DFT results

HSE06@PBE run on γ-H2CdO2, -2% [100] uniaxial strain finished: calculated electronic band gap = 3.25 eV [experiment: H2CdO2 (P-3m1): band gap = 4.45 eV (nanostructure, 40 nm, optical absorption)]
SevenNet-0 (machine-learned potential) run on tetragonal CaTi2Sn2 intermetallic in P4/nmm finished: volume per atom = 25.1 Å^3/atom